Simulation summary

| crystal | symmetry | system | experimental value | theory | remark | result |
|---|---|---|---|---|---|---|
| 1T-tantalum disulfide | - | two-dimensional (2D) nanosheet, 4-layer stack | TaS2 (P-3m1): work function = 5.2 eV | PBE+D3(BJ) | - | vacuum work function 5.09 eV |
| CaMgS2 | R-3m | (10-10) surface, 6.7 Å film | - | PBE+D3 | doubtful: it includes the strain energy of another functional's geometry | surface formation energy 1.11 J/m² |